First-principles data

1. Pt₂Fe₂HfMg in Imm2, No. 44: PBE enthalpy of formation -0.54 eV per atom
2. NiPd₂CoGe₄ in Pm, No. 6, P = 3 GPa: LDA a 5.481 Å, b-axis lattice constant 3.373 Å, cell length c 5.960 Å, theoretical density 9.358 g/cm3, average nearest-neighbor distance ⟨dNN⟩ 2.360 Å, distance from cobalt to the closest atom in its first coordination shell 2.347 Å
3. GaAlNAs in R3m, +0.75% biaxial strain in the (0001) plane: PET-OMAD-S (machine-learned potential) volume per atom 16.7 Å³ per atom
4. TiSe₂, 2D form, biaxial strain ε∥ = -1.2%: r2SCAN mean density of states in a window of roughly ±0.2 eV centred on EF 0.213 states/eV per atom, strain energy Es 3.937 meV/atom, mean in-plane 2D stress (positive = tensile) -1.117 N/m
5. monoclinic HfO₂, -3% (001) biaxial strain: PBEsol volume per atom 11.1 Å³ per atom [measured: unstrained HfO2 (P21/c): volume = 11.53 Å³/atom (diffraction)]
6. Sn₂Cu₂La in P4/nmm, No. 129: r2SCAN a 4.492 Å, cell length c 10.64 Å, theoretical density 7.784 g/cm3, average nearest-neighbor distance ⟨dNN⟩ 2.756 Å, distance from lanthanum to the closest atom in its first coordination shell 3.396 Å, longest La bond length in the first coordination shell 3.570 Å [measured: a = 4.485, c = 10.523 Å (CaBe2Ge2 type)]
7. Ti₃PbSr₂O₉ in P4/mmm, No. 123, +1% (001) biaxial strain, out-of-plane dimension fixed: r2SCAN strain energy Es 2.974 meV/atom, average in-plane stress (tensile positive) 4.286 GPa
8. NbScPb₂O₆ in Amm2, No. 38, ε_[100] = +1.5%, uniaxial: PBEsol longest Nb bond length in the first coordination shell 1.969 Å, mean transverse strain ε_trans -0.474 %
9. cubic TiCaO₃: HSEsol calculated band gap Eg 3.32 eV [measured: TiCaO3 (Pnma): band gap = 3.5 eV (approximate value)]
10. AgNi₂Mn₃P₃ in Amm2, No. 38: MACE-MPA-0 (machine-learned potential) GH 39.08 GPa, Hill Young's modulus EH 102.4 GPa
11. InGa2P3 in Imm2, +1% biaxial strain in the (001) plane: PBEsol volume per atom 21.9 Å³ per atom
12. Zn₄W₃Nb₃ in Amm2, No. 38, -3.6% (010) biaxial strain, out-of-plane dimension fixed: PBEsol calculated band gap Eg 0.00 eV